First-principles data

At the HSE level, trigonal LuLiS<sub>2</sub> [P-3m1] shows a calculated minimum direct energy gap of 3.772 eV.

According to DD-r2SCANH, trigonal CdAgLaSb<sub>2</sub> [P3m1] has a calculated minimum direct energy gap of 1.068 eV.

According to HSE, trigonal ordered Mg<sub>0.25</sub>Hg<sub>0.5</sub>Zn<sub>0.25</sub>S [P3m1] has a calculated minimum direct energy gap of 1.390 eV.

According to r²SCAN, zinc blende Si<sub>0.5</sub>Ge<sub>0.5</sub> [F-43m] (at a pressure of 3 GPa) has a calculated minimum direct energy gap of 2.504 eV.

According to AM05, SrCO3 [Imm2] (on the lattice of BaCO3) has a calculated minimum direct energy gap of 4.159 eV.

At the HSE level, rhombohedral Sr<sub>2</sub>AsI [R-3m] shows a calculated minimum direct energy gap of 2.356 eV.

At the GW (G0W0 from PBE) level, orthorhombic CsHO [Cmc2<sub>1</sub>] (+3% (001) biaxial strain) shows a calculated minimum direct energy gap of 5.774 eV.

At the AM05 level, orthorhombic ordered SiZr<sub>0.5</sub>Ti<sub>0.5</sub>O<sub>4</sub> [Imm2] shows a calculated minimum direct energy gap of 1.824 eV.

According to HSE06+D3(BJ), rhombohedral silicon phosphide [R3m] (at a pressure of 2 GPa) has a calculated minimum direct energy gap of 2.602 eV. As measured, SiP (Cmc21) at ambient pressure has a band gap of 1.71 eV.

At the rVV10 level, orthorhombic diphosphorus trisulfide [Pnma] shows a calculated minimum direct energy gap of 0.870 eV.

According to GGA-PBEsol, trigonal AlSiCN [P3m1] (at a pressure of 8 GPa) has a calculated minimum direct energy gap of 4.403 eV.

According to DFT-LDA, monoclinic HfZn<sub>2</sub>O<sub>4</sub> [C2/m] (ε<sub>biax</sub> = +1% in the (010) plane, all other strains zero) has a calculated minimum direct energy gap of 2.678 eV.

At the GGA-PBEsol level, rhombohedral gallium oxide [R3m] (-0.5% (0001) biaxial strain) shows a calculated minimum direct energy gap of 2.068 eV. Experiment gives unstrained Ga2O3 (β, C2/m) a smallest direct gap of 4.9 eV (ARPES).

According to DSH+SOC, tetragonal LaSi<sub>2</sub>NbO<sub>8</sub> [I-4] has a calculated minimum direct energy gap of 4.933 eV.

According to r2SCAN0, tetragonal MgBeGeTe<sub>4</sub> [I-4] has a calculated minimum direct energy gap of 2.803 eV.

At the HSE level, tetragonal GaYO<sub>2</sub>S [P4mm] shows a calculated minimum direct energy gap of 3.258 eV, a Hill-averaged shear modulus G<sub>H</sub> of 60.19 GPa, a Hill-averaged Young's modulus of 154.1 GPa, a C11 of 214.0 GPa, a C12 of 108.2 GPa and a C13 of 57.83 GPa.